Calculated properties

compound; space group; system; experimental value; theory; remark; result
zinc blende aluminium phosphide; -; -; electron mobility = 80 cm²/(V s) (zincblende, 300 K, intrinsic); PBEsol on HSE06 bands with spin–orbit coupling; -; "isotropically averaged electron mobility μ_e at 300 K 522.4 cm² V⁻¹ s⁻¹; directionally averaged hole mobility at 300 K 96.59 cm² V⁻¹ s⁻¹"
Se2TlY; R-3m; -; "a = 4.2, c = 23.26 Å (α-NaFeO2 type); Se2TlY (monoclinic): density = 6.34 g/cm³ (X-ray)"; GGA-PBEsol; -; "density 6.742 g/cm^3; mean nearest-neighbour (NN) spacing 2.951 Å; cell parameter a 4.106 Å; c-axis length 22.83 Å; average distance from the Se site to its 6 nearest neighbors 3.050 Å"
gallium(III) phosphide; -; -; highest zone-centre phonon = 367 cm⁻¹ (zinc blende, Raman spectroscopy); PET-OMAD-S (machine-learned potential); without LO-TO splitting; maximum zone-center phonon frequency (no LO-TO splitting) 347 cm^-1
Ni2SnTi; Fm-3m; pressure: 6 GPa; -; LDA; -; "density of electronic states g(E) within roughly 0.2 eV on either side of the Fermi level 0.604 states/eV per atom; average band velocity magnitude at E_F 3.260 10⁵ m/s"
Cs4IBr3; Im-3m; -; -; GGA-PBEsol; -; "harmonic mean of the directional hole effective masses 0.855 m₀; Voigt–Reuss–Hill shear modulus 8.95 GPa; Young's modulus (Voigt–Reuss–Hill average) 22.36 GPa; maximum zone-centre vibrational frequency of the computational cell 86.62 cm^-1; enthalpy of mixing ΔH_mix from the Pm-3m end members CsBr and CsI 12.54 meV/atom; Poisson's ratio (Voigt–Reuss–Hill average) 0.248"
anti-CdCl2-type Cs2O; R-3m; at 1.5 GPa; Cs2O (R-3m): band gap = 2.0 eV (n-type); mBJ; -; computed band gap E_g 3.26 eV
zinc blende ZnS; F-43m; pressure: 5 GPa; ZnS (β, F-43m) at ambient pressure: band gap = 3.6 eV (0 K); HSE06@PBE; -; computed E_g (direct) 3.713 eV
anatase TiO2; I41/amd; -; volume = 12.01 Å³/atom (diffraction); r²SCAN; -; atomic volume 11.5 Å3/atom
cubic boron phosphide; -; uniaxial ε_[110] = -1.5%, ε_⊥ = 0; unstrained BP (adamantine, F-43m): band gap = 2.0 eV (300 K); WC; -; computed band gap E_g 0.99 eV
BaMg2Sb2; P-3m1; -; -; PBE+D3(BJ); -; electron band mass 0.32 m₀
AlBNAs; R3m; -; -; PET-OMAD-S (machine-learned potential); -; "C44 65.27 GPa; Poisson's ratio (Voigt–Reuss–Hill average) 0.249; longitudinal sound velocity v_l (polycrystalline) 7.882 km s⁻¹; speed of sound (shear waves, polycrystal) 4.554 km s⁻¹; Debye temperature from elastic constants 651.0 K"
AlCu; Pmmn; -; AlCu (C2/m): resistivity = 11.4 μΩ cm; GGA-PBEsol; -; electron-phonon resistivity at 300 K 6.0 micro-ohm cm